Computed values

ZrAlCN [No. 160] by MACE-MPA-0 (machine-learned potential) (remark: without LO-TO splitting) → top zone-centre optical mode 622 cm⁻¹
PtZr2S6 [No. 164], [1-100] axis strained by +3%, remaining dimensions unchanged by rVV10 (remark: without LO-TO splitting) → top zone-centre optical mode 327 cm⁻¹
Pd4GeSi [P4/mmm] by HSE06 hybrid DFT (remark: without LO-TO splitting) → top zone-centre optical mode 360 cm⁻¹
Zn2SrBaO2S2 [No. 156] by DFT (PBEsol) (remark: without LO-TO splitting) → top zone-centre optical mode 598 cm⁻¹
Mo2W2Ge3Si5 [No. 99] by DFT (PBEsol) (remark: without LO-TO splitting) → top zone-centre optical mode 411 cm⁻¹
Mn3Pb [P63/mmc] by r2SCAN meta-GGA (remark: without LO-TO splitting) → top zone-centre optical mode 209 cm⁻¹
BaMoPO6 [P312] by SevenNet-l3i5 (machine-learned potential) (remark: not the ground state; without LO-TO splitting) → top zone-centre optical mode 735 cm⁻¹
Sc4PAsBiSb [No. 10] by MACE-MPA-0 (machine-learned potential) (remark: without LO-TO splitting) → top zone-centre optical mode 300 cm⁻¹
IrCoZr2La [No. 63] by DFT (PBEsol) (remark: without LO-TO splitting) → top zone-centre optical mode 252 cm⁻¹
MgBaO2 [No. 129] by rigid-ion Morse (force field) (remark: without LO-TO splitting) → top zone-centre optical mode 614 cm⁻¹
MgKN3O6 [No. 146] by r2SCAN meta-GGA (remark: without LO-TO splitting) → top zone-centre optical mode 1411 cm⁻¹
La2YO3 [P-3m1], +2.4% biaxial strain in the (0001) plane, other dimensions held by HSE06 hybrid DFT (remark: without LO-TO splitting) → top zone-centre optical mode 362 cm⁻¹
ZnHg3CdS5 [No. 160] by r2SCAN meta-GGA (remark: without LO-TO splitting) → top zone-centre optical mode 322 cm⁻¹
BaMg3La2 [P4/mmm], -4.5% uniaxial strain along [110] by r2SCAN meta-GGA (remark: without LO-TO splitting) → top zone-centre optical mode 216 cm⁻¹
magnesium gallate (MgGa2O4) [No. 160] by r2SCAN meta-GGA (remark: without LO-TO splitting) → top zone-centre optical mode 721 cm⁻¹; vs lab value: MgGa2O4 (alloy, Fd-3m): highest zone-centre phonon 752.2 cm⁻¹ (Raman)
BaCa2Br6 [P-31m] by DFT-LDA (remark: without LO-TO splitting) → top zone-centre optical mode 224 cm⁻¹
NiSrF6 [No. 166], under 16 GPa by DFT-LDA (remark: without LO-TO splitting) → top zone-centre optical mode 718 cm⁻¹
V3HfC4 [No. 25] by DFT (PBEsol) (remark: without LO-TO splitting) → top zone-centre optical mode 715 cm⁻¹
CsClF6 [No. 148] by HSE06 hybrid DFT (remark: without LO-TO splitting) → top zone-centre optical mode 595 cm⁻¹
InAl3SbAs3 [P3m1], -1.5% biaxial strain in the (10-10) plane by PET-OMat-S (machine-learned potential) (remark: without LO-TO splitting) → top zone-centre optical mode 366 cm⁻¹
CdCu2SiSeTe3 [No. 8], uniaxial [100] strain of -3% by PET-MAD-S 1.6 (machine-learned potential) (remark: without LO-TO splitting) → top zone-centre optical mode 367 cm⁻¹
Ca2PdAu [Fm-3m], +1% biaxial strain in the (110) plane by DFT (PBEsol) (remark: without LO-TO splitting) → top zone-centre optical mode 215 cm⁻¹
Nb3As [No. 223] by PET-OMat-S (machine-learned potential) (remark: without LO-TO splitting) → top zone-centre optical mode 243 cm⁻¹
copper aluminium diselenide (CuAlSe2) [No. 84], biaxially strained by +2.25% in the (001) plane by DFT (PBEsol) (remark: without LO-TO splitting) → top zone-centre optical mode 427 cm⁻¹
Zr2Se [No. 194], (11-20) in-plane biaxial strain of +1.5%, no out-of-plane cell relaxation by PET-MAD-S 1.6 (machine-learned potential) (remark: without LO-TO splitting) → top zone-centre optical mode 212 cm⁻¹
TiZn5 [Cmmm], on the lattice of HfZn5 by PET-MAD-S 1.6 (machine-learned potential) (remark: without LO-TO splitting) → top zone-centre optical mode 245 cm⁻¹
AlGaZn2 [No. 12] by r2SCAN meta-GGA (remark: without LO-TO splitting) → top zone-centre optical mode 269 cm⁻¹
Hg4Cu3Au [No. 123], in the unit cell of AuCu3Zn4 by r2SCAN meta-GGA (remark: without LO-TO splitting) → top zone-centre optical mode 272 cm⁻¹
LaCuZnGa2 [I-4m2] by HSE06 hybrid DFT (remark: without LO-TO splitting) → top zone-centre optical mode 211 cm⁻¹
CuNa2PS4 [No. 82], in the unit cell of Ag2CuPS4 by r2SCAN meta-GGA (remark: without LO-TO splitting) → top zone-centre optical mode 548 cm⁻¹
Ga4N2AsSb [No. 156] by DFT (PBEsol) (remark: without LO-TO splitting) → top zone-centre optical mode 670 cm⁻¹
SnGeSe4 [No. 12], biaxially strained by +1.5% in the (100) plane by BEEF-vdW (remark: without LO-TO splitting) → top zone-centre optical mode 249 cm⁻¹